DFT results

With PET-OMat-S (machine-learned potential), we obtain for ordered Cd0.5Hg0.5Se (space group P-4m2, no. 115) a shear modulus (Hill average) of 14.09 GPa, a Young's modulus (Hill average) of 38.06 GPa, an elastic constant C11 of 66.14 GPa, an elastic constant C12 of 23.81 GPa, an elastic constant C13 of 37.12 GPa and an elastic constant C33 of 52.51 GPa.
Calculations on NiBr2 (space group R-3m) with rev-vdW-DF2 yield a shear modulus (Hill average) of 14.62 GPa, a Young's modulus (Hill average) of 37.18 GPa, an elastic constant C11 of 84.36 GPa, an elastic constant C12 of 24.65 GPa, an elastic constant C13 of 9.56 GPa and an elastic constant C33 of 28.27 GPa.
Calculations on rock-salt NbC with PET-OMAD-S (machine-learned potential) yield a shear modulus (Hill average) of 133.2 GPa, a Young's modulus (Hill average) of 342.2 GPa, an elastic constant C11 of 535.1 GPa, an elastic constant C12 of 129.6 GPa, an elastic constant C44 of 99.93 GPa and a Poisson's ratio (Hill average) of 0.284. When it is measured, the shear modulus is 167 GPa (average shear modulus), the Young's modulus is 488 GPa (room-temperature experiment of Brown et al. 1966), the C11 is 620 GPa (rock salt, single crystal), the C12 is 200 GPa (rock salt, single crystal), the C44 is 150 GPa (rock salt, single crystal) and the Poisson's ratio is 0.21 (fcc).
Calculations on ordered Cd0.5Zn0.5Ga2O4 (space group F-43m, no. 216) with GGA-PBEsol yield a shear modulus (Hill average) of 64.44 GPa, a Young's modulus (Hill average) of 172.5 GPa, an elastic constant C11 of 229.8 GPa, an elastic constant C12 of 152.2 GPa and an elastic constant C44 of 90.51 GPa.
Calculations on scrutinyite-type SnO2 with GGA-PBEsol yield a shear modulus (Hill average) of 80.89 GPa, a Young's modulus (Hill average) of 211.4 GPa, an energy relative to the rutile structure of 14.18 meV/atom, a Poisson's ratio (Hill average) of 0.307, a longitudinal speed of sound in a polycrystal of 6.455 km/s and a transverse speed of sound in a polycrystal of 3.407 km/s. When SnO2 (P42/mnm) is measured, the shear modulus is 98 GPa (polycrystal, ultrasonic), the Young's modulus is 263 GPa (298 K) and the Poisson's ratio is 0.29 (single crystal, Voigt-Reuss-Hill average of ultrasonic elastic constants). When SnO2 (cassiterite, P42/mnm) is measured, the transverse speed of sound is 3.4 km/s. When SnO2 (rutile, P42/mnm) is measured, the longitudinal speed of sound is 7.02 km/s.
With r²SCAN, we obtain for InGaSe3 (space group P63/mmc, no. 194) a shear modulus (Hill average) of 21.25 GPa, a Young's modulus (Hill average) of 57.44 GPa, an elastic constant C11 of 89.30 GPa, an elastic constant C12 of 68.66 GPa, an elastic constant C13 of 36.97 GPa and an elastic constant C33 of 116.3 GPa.
With WC, we obtain for LiBeAs (space group P4/nmm, no. 129) a shear modulus (Hill average) of 38.95 GPa, a Young's modulus (Hill average) of 96.88 GPa, an elastic constant C11 of 170.6 GPa, an elastic constant C12 of 5.43 GPa and an elastic constant C13 of 26.06 GPa.
With PET-OMat-S (machine-learned potential), we obtain for PdAgNiIn (space group P3m1, no. 156) a shear modulus (Hill average) of 25.99 GPa, a Young's modulus (Hill average) of 71.92 GPa, an elastic constant C11 of 112.5 GPa, an elastic constant C12 of 85.18 GPa, an elastic constant C13 of 93.80 GPa and an elastic constant C33 of 192.7 GPa.
Calculations on CaTi2SnO6 (space group P4/mmm, no. 123) with GGA-PBEsol yield a shear modulus (Hill average) of 101.1 GPa, a Young's modulus (Hill average) of 257.6 GPa, an elastic constant C11 of 342.8 GPa, an elastic constant C12 of 114.9 GPa and an elastic constant C13 of 114.7 GPa.
Calculations on beta-H2CdO2 with PBE+D3(BJ) yield a shear modulus (Hill average) of 23.78 GPa, a Young's modulus (Hill average) of 61.37 GPa, an elastic constant C11 of 109.8 GPa, an elastic constant C12 of 52.97 GPa and an elastic constant C13 of 23.60 GPa.
With PET-OMat-S (machine-learned potential), we obtain for ordered In0.75Al0.25As0.75Sb0.25 (space group R3m, no. 160) a shear modulus (Hill average) of 24.12 GPa, a Young's modulus (Hill average) of 61.75 GPa, an elastic constant C11 of 80.47 GPa, an elastic constant C12 of 29.85 GPa, an elastic constant C13 of 26.46 GPa and an elastic constant C33 of 95.01 GPa.
Calculations on ordered Na0.5Li2.5Bi (space group P3m1, no. 156) with PET-OMat-S+D3(BJ) (machine-learned potential) yield a shear modulus (Hill average) of 20.72 GPa, a Young's modulus (Hill average) of 49.34 GPa, an elastic constant C11 of 64.98 GPa, an elastic constant C12 of 13.67 GPa, an elastic constant C13 of 5.10 GPa and an elastic constant C33 of 62.18 GPa.